formula  space group  system  theory  remark  result  observed
selenium  No. 12  -  LDA  -  mean magnitude of the group velocity on the Fermi surface 7.712 10⁵ m/s  -
trigonal tellurium  -  -  revPBE+D3(BJ)  -  bulk elastic modulus 44 GPa  bulk modulus = 22 GPa (trigonal)
TiWTe₈  No. 89  under biaxial strain of +1.2% in the (001) plane  GGA-PBEsol  -  a 6.504 angstrom; c-axis length 6.735 angstrom; theoretical density 7.300 g/cc; mean nearest-neighbor separation 2.820 angstrom; shortest W nearest-neighbour distance 2.816 angstrom; longest W bond length in the first coordination shell 2.816 angstrom  -
kieserite-type MgH₂SeO₅  -  +1.5% [010] uniaxial strain  GGA-PBE  -  theoretical direct band gap 3.401 eV  -
BeCdNCl  No. 156  -  WC  doubtful  lowest zone-center optical phonon frequency (negative if imaginary) -145.0 cm⁻¹  -
SnSi₂  No. 164  -  GGA-PBE  -  Voigt–Reuss–Hill shear modulus 41.65 GPa; modulus of elasticity (Hill average) 102.5 GPa; single-crystal elastic constant C11 123.2 GPa; single-crystal elastic constant C12 35.53 GPa; single-crystal elastic constant C13 28.96 GPa; single-crystal elastic constant C33 137.9 GPa  -
titanium dioxide  No. 62  -  PBEsol0  -  theoretical direct band gap 5.472 eV  TiO2 (anatase, I41/amd): smallest direct gap = 3.98 eV (experiment quoted from earlier work)
HfWN₂  No. 174  -  PET-MAD-S 1.6 (machine-learned potential)  -  heat of formation -1.07 eV atom⁻¹  -
HgZn4Se4Te  Imm2  -  PET-OMAD-S (machine-learned potential)  -  cell volume per atom 24.7 A^3/atom  -
ordered MgS₀.₅Se₀.₅  No. 46  -  PET-OMAD-S+D3(BJ) (machine-learned potential)  -  cell volume per atom 23.5 A^3/atom  -
Pb₂Mg₂S₃Se  No. 156  -  GGA-PBEsol  -  theoretical density 4.615 g/cc; mean nearest-neighbor separation 2.594 angstrom; a 4.196 angstrom; c-axis length 15.06 angstrom; ⟨d⟩ from the Mg site to its 4 NNs 2.507 angstrom  -
tin diselenide  -  two-dimensional crystal  GGA-PBE  -  lowest zone-center optical phonon frequency (negative if imaginary) 104.5 cm⁻¹  -